Experimentally, NiSn (P63/mmc) has a volume of 18.18 Å³/atom (diffraction). NiSn (#194) was studied in HSE06, where its volume equals 16.9 Å³ per atom.
Ag2InAlO2Se2 (P1) was studied in MACE-MPA-0 (machine-learned potential) (remark: without LO-TO splitting), where its highest zone-center phonon equals 750 cm⁻¹.
Within HSE06, Ta4W (#166) is found to have a volume of 17.6 Å³ per atom.
K4HClBr2 (#10) (+1.5% biaxial strain in the (001) plane) was studied in HSE06, where its computed smallest direct gap equals 4.973 eV.
Bi2O2Te (bismuth oxytelluride) (#139) (-0.8% biaxial strain in the (110) plane) was studied in r2SCAN, where its volume equals 20.1 Å³ per atom.
Fr2MoOBr5 (#107) (on the lattice of Fr2MoOCl5) was studied in HSE06 (remark: without LO-TO splitting), where its highest zone-center phonon equals 1015 cm⁻¹.
Within MACE-MPA-0 (machine-learned potential), TiMoGe (#139) (remark: doubtful: the cell is unstable against strain in DFT) is found to have an elastic constant C44 of 76.79 GPa and a Poisson's ratio (Hill average) of 0.379.
Within r2SCAN, OsPd5 (#65) is found to have a density of 13.61 g/cm³, a mean distance to the nearest neighbour of 2.705 Å, a lattice constant a of 3.898 Å, a lattice constant b of 11.68 Å, a lattice constant c of 3.873 Å and a mean distance from the Pd site to its 12 nearest neighbours of 2.755 Å.
RbK2Br3 (#164) was studied in r2SCAN, where its lowest optical phonon at the zone centre (negative if imaginary) equals 53.04 cm⁻¹.
Within HSE06, Rb6Te2SeS (#143) is found to have a computed smallest direct gap of 2.760 eV.
LiSb3O4Cl2 (#38) was studied in PBE0, where its computed band gap equals 3.64 eV.
Within EAM (force field), Ti2Au (I4/mmm) (remark: doubtful: it relaxed to a cell whose proportions differ from the given one's by over 8%) is found to have a lowest optical phonon at the zone centre (negative if imaginary) of 95.63 cm⁻¹.
Within mTASK, LaLuS3 (#63) is found to have a hole mass (harmonic mean over directions) of 0.603 m_e.
Cu3Al2NiO6 (#12) was studied in HSE06, where its formation energy equals -1.79 eV per atom.
Within vdW-DF3-opt1, AuAlS2 (#49) is found to have a formation energy of -0.78 eV per atom.
InAlGe2 (P4/mmm) (on the lattice of InAlSn2) was studied in r2SCAN-L, where its density of states within about 0.2 eV of the Fermi level equals 0.453 states/eV per atom and its mean Fermi velocity equals 8.725 10⁵ m/s.